* ZrS3 [P2_1/m], -1% biaxial strain in the (001) plane: r2SCAN+D3(BJ) average volume per atom 20.5 A^3/atom
* Al3Cu2Ni [Fmm2]: DFT (PBEsol) average volume per atom 13.4 A^3/atom
* AlCd2AgTe4 [P1]: MACE-MPA-0 (machine-learned potential) average volume per atom 34.5 A^3/atom
* InGaN2 [Cm]: DFT-LDA average volume per atom 13.1 A^3/atom
* ordered Hf0.25Zr0.75O2 [Amm2], +0.5% biaxial strain in the (010) plane: DFT (r2SCAN) average volume per atom 11.3 A^3/atom
* TiSn2Se6 [R-3], -1.5% biaxial strain in the (0001) plane: PBE+D3(BJ) average volume per atom 23.6 A^3/atom
* Zn5MgO6 [P3m1], +1.6% biaxial strain in the (10-10) plane: MACE-MPA-0+D3(BJ) (machine-learned potential) average volume per atom 12.3 A^3/atom
* ScNiO3 [P4mm]: DFT (PBEsol) average volume per atom 10.4 A^3/atom
* hexagonal La2O2S [P-3m1]: DFT (PBEsol) average volume per atom 19.2 A^3/atom; vs lab value: volume = 19.70 Å³/atom (diffraction)
* AgCuSnSe3 [Cm], +1.5% uniaxial strain along [100]: DFT (PBEsol) average volume per atom 24.9 A^3/atom
* NbTaAg2O6 [R3], +2.4% biaxial strain in the (11-20) plane: CHGNet 0.3.0 (machine-learned potential) average volume per atom 13.1 A^3/atom
* Co3Ru2Si10 [R-3m]: PET-OMat-S (machine-learned potential) average volume per atom 13.8 A^3/atom
* ZrSe2 [P42/nmc]: GFN1-xTB (tight binding) average volume per atom 23.8 A^3/atom
* Fe5Co4Pt [P4/mmm]: EAM (force field) (remark: doubtful: it relaxed to a cell whose proportions differ from the given one's by over 8%) average volume per atom 11.5 A^3/atom
* cubic double perovskite WZnSr2O6, at 8 GPa: r2SCAN+rVV10 average volume per atom 12.0 A^3/atom; vs lab value: WZnSr2O6 (Fm-3m) at ambient pressure: volume = 12.59 Å³/atom (diffraction)
* Zn3Mn [P4/mmm], -0.8% biaxial strain in the (001) plane: DFT (PBEsol) average volume per atom 12.9 A^3/atom; vs lab value: unstrained Zn3Mn (Pm-3m): volume = 14.38 Å³/atom (diffraction)
* NiSi2 [I4/mcm], +2.4% biaxial strain in the (001) plane: GFN1-xTB (tight binding) average volume per atom 14.8 A^3/atom; vs lab value: unstrained NiSi2 (Fm-3m): volume = 13.17 Å³/atom (diffraction)
* Pb5Si3C4 [Pm]: DFT (PBE) average volume per atom 23.2 A^3/atom
* zincblende CdO, +0.75% biaxial strain in the (001) plane: PET-OMat-S (machine-learned potential) average volume per atom 17.1 A^3/atom; vs lab value: unstrained CdO (Fm-3m): volume = 12.94 Å³/atom (diffraction)
* TiSrO3 [P4mm]: SevenNet-l3i5+D3(BJ) (machine-learned potential) average volume per atom 12.0 A^3/atom; vs lab value: TiSrO3 (Pm-3m): volume = 11.91 Å³/atom (diffraction)
* Ge2Sb2Te5 [Cm]: DFT-LDA average volume per atom 29.4 A^3/atom
* rocksalt SnSe, -0.75% uniaxial strain along [001]: DFT (PBE) average volume per atom 27.6 A^3/atom; vs lab value: unstrained SnSe (Fm-3m): volume = 27.27 Å³/atom (diffraction)
* Cd2ZnF2Br4 [Immm]: PET-MAD-S 1.6 (machine-learned potential) average volume per atom 27.4 A^3/atom
* InBAsP [Pmm2]: PET-OMat-S (machine-learned potential) average volume per atom 19.3 A^3/atom
* VScB4 [Pmmm]: MACE-MPA-0 (machine-learned potential) average volume per atom 8.8 A^3/atom
* InPt5P [P4/mmm], +1.5% biaxial strain in the (001) plane: DFT (PBEsol) average volume per atom 15.8 A^3/atom
* Cu2MoTi [P4mm]: DFT (PBEsol) average volume per atom 13.7 A^3/atom
* AlMg [Fd-3m]: MS2 average volume per atom 19.1 A^3/atom
* Cd2MnSiO6 [Fm-3m]: MACE-MPA-0 (machine-learned potential) (remark: not the ground state) average volume per atom 10.2 A^3/atom
* HfZr2Nb2N5 [R3m]: DFT (PBEsol) average volume per atom 11.2 A^3/atom
* ordered Cd0.5Zn0.5O [Pmc2_1]: DFT (PBEsol) average volume per atom 13.9 A^3/atom
* Hg3NF3 [Pm-3m]: PET-MAD-S 1.6 (machine-learned potential) average volume per atom 16.0 A^3/atom